Computed values

cubic ZnSe, (001)-plane biaxial strain: -2.4% by DFT-PBEsol -> incompressibility 72 GPa; vs observed: unstrained ZnSe (zincblende, F-43m): bulk modulus = 62 GPa (ultrasonic)
NiRu2Ga3 (space group P-3m1) by DFT-PBEsol -> incompressibility 211 GPa
InAl2NAs2 (space group I-4m2) by DFT-PBE -> incompressibility 78 GPa
matlockite-type SrFCl (space group P4/nmm) by PET-OMAD-S (machine-learned potential) -> incompressibility 53 GPa; vs observed: bulk modulus = 61 GPa
NaTaP2 (space group R-3m) by SevenNet-l3i5 (machine-learned potential) -> incompressibility 69 GPa
antiperovskite Sc3InC (space group Pm-3m) by DFT (LDA) -> incompressibility 114 GPa
HfWNb2N4 (space group P-6m2) by DFT-r2SCAN -> incompressibility 326 GPa
ordered Na0.75Li0.25 (space group Fm-3m) by DFT-PBEsol -> incompressibility 9 GPa
zinc-blende BP (space group F-43m) by DFT-PBEsol -> incompressibility 169 GPa; vs observed: bulk modulus = 172 GPa
Pt5GaP (space group P4/mmm) by DFT-PBEsol -> incompressibility 247 GPa
MoGeC2 (space group R3m) by DFT-PBEsol -> incompressibility 198 GPa
B3 BeSe, at a pressure of 4 GPa by DFT (LDA) -> incompressibility 99 GPa; vs observed: BeSe (F-43m) at ambient pressure: bulk modulus = 92.2 GPa
Al3BN2P2 (space group P-4m2), +1.6% axial strain in the [001] direction by DFT-PBEsol -> incompressibility 149 GPa
ordered YSb0.25P0.75 (space group Pm-3m) by PET-OMAD-S (machine-learned potential) -> incompressibility 90 GPa
YAlN2 (space group P3m1), -2% biaxial strain in the (0001) plane by DFT-PBEsol -> incompressibility 148 GPa
famatinite-type In0.25Ga0.75P by PET-OMAD-S (machine-learned potential) -> incompressibility 75 GPa
TiNbN2 (space group P-6m2) by MACE-MPA-0 (machine-learned potential) -> incompressibility 326 GPa
SrRh2Ge2 (space group I4/mmm) by DFT-PBEsol -> incompressibility 98 GPa
InBN2 (space group P-4m2) by PET-OMAD-S (machine-learned potential) -> incompressibility 214 GPa
InBPSb (space group R3m), (0001)-plane biaxial strain: -1.5% by DFT-PBEsol -> incompressibility 85 GPa
BeZnSe2 (space group R3m), (0001)-plane biaxial strain: +0.5% by DFT-PBEsol -> incompressibility 69 GPa
B2 RuAl (space group Pm-3m) by DFT-PBEsol -> incompressibility 221 GPa; vs observed: bulk modulus = 208 GPa (polycrystal, experimental column of Table 8)
bct Sn (space group I4/mmm) by DFT-PBEsol -> incompressibility 49 GPa; vs observed: bulk modulus = 56.65 GPa (body-centered tetragonal, high-pressure phase, extrapolated to zero pressure, diamond anvil XRD)
TiNbCN (space group P4/mmm) by DFT-r2SCAN -> incompressibility 301 GPa
TaTiRh6 (space group Fm-3m) by DFT-PBEsol -> incompressibility 278 GPa
body-centered cubic Na by DFT (LDA) -> incompressibility 9 GPa; vs observed: bulk modulus = 6.4 GPa (298 K)
TiIrAl2 (space group I-4m2) by DFT-PBEsol -> incompressibility 175 GPa
Al4AsBi3 (space group P-4m2) by PET-MAD-S 1.6 (machine-learned potential) -> incompressibility 49 GPa
TiCu2Al (space group Fm-3m) by PET-OMAD-S (machine-learned potential) -> incompressibility 132 GPa
ZrPtGe (space group F-43m), (111)-plane biaxial strain: -2% by DFT-PBEsol -> incompressibility 177 GPa
Ni3Pb (space group Pm-3m) by DFT-PBEsol -> incompressibility 169 GPa
RuIr (space group P-3m1) by DFT-PBEsol -> incompressibility 371 GPa